Computed values

Task: estimate the r²SCAN result for HgZn3STe3 (R3m).
Answer: formation energy -0.49 eV per atom

Q: What does TM give for tetragonal AgGa4AlSe8 (P-42m)?
A: The formation energy is -0.55 eV per atom.

Task: estimate the GGA-PBEsol result for trigonal Cs2Mg2Si2O7 (P-31m).
Answer: volume 12.8 Å³ per atom

Task: estimate the HSE result for monoclinic lead metaniobate (C2/m).
Answer: computed band gap 3.85 eV

Q: What does HSE give for tetragonal Ca3BN3 (P4/mmm)?
A: The formation energy is -1.08 eV per atom.

Task: estimate the HSE result for tetragonal ScAl4P5 (I-4).
Answer: density 2.368 g/cm³, mean distance to the nearest neighbour 2.392 Å, lattice constant a 8.791 Å, lattice constant c 5.586 Å and mean distance from the P site to its 4 nearest neighbours 2.414 Å

Q: What does GGA-PBEsol give for VMo2S5Se (P3m1) (on the lattice of WMo2S5Se)?
A: The density of states within about 0.2 eV of the Fermi level is 0.220 states/eV per atom, the spin polarisation near the Fermi level is -39.88 % and the largest spin moment on one atom is 0.873 μB.

Task: estimate the rVV10 result for monoclinic Mo2S3Se (Pm).
Answer: lowest optical phonon at the zone centre (negative if imaginary) 121.4 cm⁻¹

Task: estimate the PET-OMat-S (machine-learned potential) result for rhombohedral LaNiZnSi (R3m).
Answer: volume 19.2 Å³ per atom

Task: estimate the r²SCAN result for tetragonal BaCu2O2 (I41/amd).
Answer: formation energy -1.50 eV per atom

Q: What does PET-MAD-S 1.6 (machine-learned potential) give for tetragonal VGeP (P4/nmm)?
A: The lowest optical phonon at the zone centre (negative if imaginary) is 124.6 cm⁻¹.

Q: What does rVV10 give for BN (Fmm2) (+4.5% shear strain between [001] and [100]) (remark: without LO-TO splitting)?
A: The highest zone-center phonon frequency is 1354 cm⁻¹.
Experimentally, unstrained BN (hexagonal, AA' stacking, P63/mmc) has a highest zone-centre phonon of 1366 cm⁻¹ (Raman spectroscopy).

Task: estimate the optB86b-vdW result for triclinic Ag2Ge2Si2As5P (P1) (remark: doubtful: it includes the strain energy of another functional's geometry).
Answer: formation energy 0.06 eV per atom

Q: What does r²SCAN+D4 give for tetragonal NaCuC2 (P4/mmm) ((110)-plane biaxial strain: +1%)?
A: The energy relative to the unstrained cell is 2.584 meV/atom and the mean in-plane stress, positive in tension is 2.403 GPa.

Task: estimate the OFR2 result for HfTi5Mo2Ga4 (C2/m).
Answer: computed band gap 0.00 eV

Task: estimate the GLLB-SC result for tetragonal HfTiN2S (I4mm) (remark: doubtful).
Answer: mean electron effective mass 0.43 electron masses